Simulation summary

RbKAuAs (P21/m)
functional: PBEsol
bulk modulus: 21 GPa

SbGaO2S (P4mm)
functional: LDA
second-order elastic constant C13: 65.41 GPa
second-order elastic constant C33: 144.1 GPa
second-order elastic constant C44: 10.83 GPa
polycrystalline Poisson's ratio ν (Hill average): 0.366

CsRbBi2F8 (C2)
functional: SevenNet-l3i5+D3(BJ) (machine-learned potential)
min. optical phonon freq. at Γ (imag. as negative): 34.08 cm⁻¹

Hf2CSe (R3m, No. 160)
functional: optB88-vdW
electronic density of states near the Fermi level (within about 0.2 eV): 0.131 states/eV per atom

WO3 (Im-3, No. 204)
functional: PBEsol
min. optical phonon freq. at Γ (imag. as negative): -271.8 cm⁻¹

Ru5Cu (P-6m2, No. 187)
functional: PBEsol
electron-phonon resistivity at 300 K: 11.4 μΩ·cm

InAlBSb3 (Pmn21)
functional: r2SCAN
longitudinal acoustic velocity (polycrystalline average): 4.477 km s⁻¹
transverse acoustic velocity v_T in polycrystalline form: 2.598 km s⁻¹
Debye temperature from elastic constants: 286.2 K

InPO4 (I41/amd, No. 141)
functional: r2SCAN
Debye temperature from elastic constants: 539.2 K

ZnPb5Se6 (C2/m, No. 12)
functional: PBEsol
Voigt–Reuss–Hill shear modulus: 19.55 GPa
modulus of elasticity (Hill average): 52.08 GPa
polycrystalline Poisson's ratio ν (Hill average): 0.332
longitudinal acoustic velocity (polycrystalline average): 3.085 km s⁻¹
transverse acoustic velocity v_T in polycrystalline form: 1.548 km s⁻¹

rock-salt TiC (Fm-3m), +1% uniaxial strain along [110]
functional: GFN1-xTB (tight binding)
total energy per atom referenced to zero strain: 1.092 meV/atom
applied uniaxial stress (σ > 0 for tension): 3.488 GPa

AgZnGa6 (P4/mmm, No. 123)
functional: WC
electronic density of states near the Fermi level (within about 0.2 eV): 0.334 states/eV per atom

GaAlB2N4 (Amm2), +1.6% biaxial strain in the (001) plane
functional: PBEsol
min. optical phonon freq. at Γ (imag. as negative): 200.5 cm⁻¹
orientation-averaged phonon thermal conductivity at 300 K: 54.07 W m⁻¹ K⁻¹
mean κ_lat of the monoisotopic crystal at T = 300 K: 56.54 W m⁻¹ K⁻¹

Au2AgNiIn2 (C2, No. 5)
functional: LDA
electronic density of states near the Fermi level (within about 0.2 eV): 0.437 states/eV per atom

As2Se3 (C2/m, No. 12), -1.5% uniaxial strain along [010]
functional: r2SCAN+D3(BJ)
lattice parameter along the a axis: 13.69 Å
b: 3.675 Å
lattice parameter c: 9.563 Å
ρ: 5.356 g/cm³
⟨d_NN⟩: 2.475 Å
smallest first-neighbour distance of arsenic: 2.415 Å
lab value: As2Se3 (C2/m): a = 13.37, b = 3.73, c = 9.31 Å (powder, diffraction, on the paper's own axes); unstrained As2Se3 (amorphous): density 4.62 g/cm³ (bulk glass)

Hg2I4BrCl (P1, No. 1)
functional: HSEsol
remark: doubtful: it includes the strain energy of another functional's geometry
ΔE_mix vs. P1 HgI2Cl and P1 HgI2Br: 0.247 meV/atom

Au3In (Pm-3m)
functional: mBEEF
formation energy from the elements: -0.14 eV per atom

GeClBr (Pnma, No. 62)
functional: rVV10
min. optical phonon freq. at Γ (imag. as negative): 26.65 cm⁻¹

NbMoSSe3 (P3m1)
functional: r2SCAN+D3(BJ)
mean atomic volume: 20.6 Å3/atom

Nb2VMo (P4/mmm, No. 123)
functional: PBEsol
Debye temperature from elastic constants: 295.8 K

Ag2HgCl2Br2 (C2, No. 5)
functional: r2SCAN
computed smallest valence-to-conduction band gap at the same k-point: 1.600 eV

GaB2N2P (I-4m2, No. 119)
functional: PBEsol
remark: doubtful
static dielectric constant: 11.8

Cr2Ru (Fd-3m, No. 227)
functional: r2SCAN
electronic density of states near the Fermi level (within about 0.4 eV): 0.777 states/eV per atom

Be3ZnS2Se2 (R3m), -1.5% biaxial strain in the (0001) plane
functional: r2SCAN
mean atomic volume: 16.7 Å3/atom

Y3LuZn2In2 (I4mm)
functional: rVV10
remark: doubtful: it includes the strain energy of another functional's geometry
ΔE_mix vs. P4/mmm Y2ZnIn and P4/mmm Lu2ZnIn: 0.499 meV/atom

MgScCo4 (F-43m, No. 216)
functional: PBEsol
Debye temperature from elastic constants: 412.1 K

MnP-type PtGe, -1.5% biaxial strain in the (100) plane
functional: r2SCAN+SOC
mean atomic volume: 16.2 Å3/atom
lab value: unstrained PtGe (Pnma): volume 16.14 Å³/atom (diffraction)

ZrGaAl (P4/nmm)
functional: r2SCAN
computed band gap: 0.00 eV

ScTaP2 (P4/mmm)
functional: HSE06
bulk modulus: 152 GPa

Al7As5Sb2 (R3m)
functional: GFN1-xTB (tight binding)
mean atomic volume: 22.7 Å3/atom

NbVF6 (I4/mmm)
functional: HSE06
remark: doubtful
computed band gap: 2.21 eV

CdHg4SeTe4 (R3m, No. 160), +1.5% biaxial strain in the (11-20) plane
functional: HSE12s
computed band gap: 0.00 eV

C40 VSi2 (P6222, No. 180), -1% biaxial strain in the (11-20) plane
functional: PBEsol
computed band gap: 0.00 eV
lab value: unstrained VSi2 (P6222): band gap 0 eV (a metal, no gap)